Computed values

1. ScAlTe₃ (space group No. 11): PET-OMAD-S+D3(BJ) (machine-learned potential) volume 29.2 Å³ per atom
2. B5N3PAs (space group Imm2), +0.75% shear strain between [001] and [100]: PET-OMAD-S (machine-learned potential) (remark: without LO-TO splitting) top optical phonon 1008 cm⁻¹
3. NbVRh2Pt2Zn2 (space group C222): DFT-PBEsol (remark: without LO-TO splitting) top optical phonon 264 cm⁻¹
4. Cs2CdCl2Br2 (space group I4/mmm): r²SCAN-L calculated band gap 3.15 eV
5. Li₃BrICl (space group No. 9), +0.75% (100) biaxial strain: DFT (r2SCAN) lowest optical phonon at the zone centre (negative if imaginary) 38.20 cm⁻¹, mean electronic relative permittivity 2.745, long-wavelength refractive index (mean over directions) 1.657
6. Ga₄N₃As (space group No. 156), uniaxial strain ∥ [11̄00]: +1.5%: DFT-PBEsol volume 13.8 Å³ per atom
7. Y₃LuZn₂In₂ (space group No. 107): SevenNet-l3i5 (machine-learned potential) (remark: doubtful: it relaxed to a cell whose proportions differ from the given one's by over 8%) shear modulus (Hill average) 15.63 GPa, Young's modulus (Hill average) 43.17 GPa, highest zone-centre vibration of the computed cell 141.4 cm⁻¹, energy of mixing from Y2ZnIn and Lu2ZnIn in the P4/mmm structure 1.775 meV/atom, Poisson's ratio (Hill average) 0.381, longitudinal speed of sound in a polycrystal 3.466 km/s
8. PtS (space group No. 131), uniaxial strain ∥ [100]: -1%: hybrid DFT (HSE06) lowest optical phonon at the zone centre (negative if imaginary) 112.7 cm⁻¹
9. ScPt₆Cu (space group No. 123): DFT (r2SCAN) volume 15.1 Å³ per atom
10. WReS₃Te (space group No. 156): r²SCAN+D3(BJ)-ATM energy of formation -0.54 eV per atom
11. MgYIr₂Ga₂ (space group No. 164): revTPSS energy of formation -0.65 eV per atom
12. SnSi2C3 (space group Imm2): DFT (r2SCAN) energy of formation 0.05 eV per atom
13. Fe2RuIn3 (space group P4/mmm): hybrid DFT (HSE06) calculated band gap 0.00 eV
14. hcp Ru (space group P63/mmc), +1% uniaxial strain along [1-100]: EAM (force field) volume 13.7 Å³ per atom [expt.: unstrained Ru (P63/mmc): volume = 13.57 Å³/atom (diffraction)]
15. MgCuInTe₃ (space group No. 8): evGW0@r²SCAN calculated band gap 1.28 eV
16. Cs3SO4H (space group P-43m): hybrid DFT (HSE06) volume 24.3 Å³ per atom
17. ZnNbCu₄ (space group No. 216): DFT (r2SCAN) density 8.777 g/cm³, mean distance to the nearest neighbour 2.536 Å, lattice constant a 6.783 Å, mean distance from the Zn site to its 16 nearest neighbours 2.843 Å
18. Cd₃Hg₂Zn₃S₈ (space group No. 156), -1% (0001) biaxial strain: DFT (r2SCAN) volume 23.0 Å³ per atom
19. Cd₄SnS₃Se₂ (space group No. 44): DFT-PBEsol density 6.389 g/cm³, mean distance to the nearest neighbour 2.743 Å, lattice constant a 3.936 Å, lattice constant b 5.542 Å, lattice constant c 19.60 Å, mean distance from the Cd site to its 6 nearest neighbours 2.766 Å
20. Ti₂Ru₃Al (space group No. 123): DFT (r2SCAN) calculated band gap 0.00 eV
21. ZrSn2Se6 (space group P-3m1): rev-vdW-DF2 volume 26.6 Å³ per atom
22. ScAsSe (space group I4/mmm): SOGGA11 bulk modulus 96 GPa
23. Ba₂CaSe₃ (space group No. 164): DFT-PBEsol static permittivity 13.5
24. ordered PbGe₃.₅Si₁.₅ (space group No. 156): DFT-PBEsol volume 24.6 Å³ per atom
25. AgAlS₂ (space group No. 115), external pressure of 0.5 GPa: DFT-PBEsol lowest optical phonon at the zone centre (negative if imaginary) 64.07 cm⁻¹, mean electronic relative permittivity 6.146, long-wavelength refractive index (mean over directions) 2.479, birefringence (extraordinary less ordinary index) 0.136 [expt.: AgAlS2 (chalcopyrite, I-42d) at ambient pressure: refractive index = 2.3]
26. InAl₂P₂As (space group No. 119): hybrid DFT (HSE06) calculated smallest direct gap 2.534 eV
27. BaCaS2 (space group R-3m): hybrid DFT (HSE06) volume 27.8 Å³ per atom
28. WMoIrAl (space group Pmmm): PBEsol+DMFT largest lasting moment of a d shell in the paramagnet 0.080 μB, largest instantaneous moment of a d shell 1.708 μB, mass enhancement of the quasiparticles 1.040
29. LaTe₂ (space group No. 12), [100] axis strained by +1.5%, remaining dimensions unchanged: DFT (r2SCAN) (remark: doubtful) mean electronic relative permittivity 10.66, long-wavelength refractive index (mean over directions) 3.265
30. Sr₂CN₂F₂ (space group No. 164): DFT (LDA) mean electronic relative permittivity 2.701, long-wavelength refractive index (mean over directions) 1.644, birefringence (extraordinary less ordinary index) 0.195
31. AlB₃N₄ (space group No. 6), uniaxial strain ∥ [001]: -1.5%: r²SCAN+rVV10 energy relative to the unstrained cell 2.133 meV/atom, uniaxial stress, positive in tension -5.297 GPa
32. Pt3Al (space group Pm-3m), -1.5% uniaxial strain along [111]: r²SCAN+SOC density of states within about 0.2 eV of the Fermi level 0.606 states/eV per atom, mean Fermi velocity 3.671 10⁵ m/s, energy relative to the unstrained cell 3.317 meV/atom, uniaxial stress, positive in tension -4.895 GPa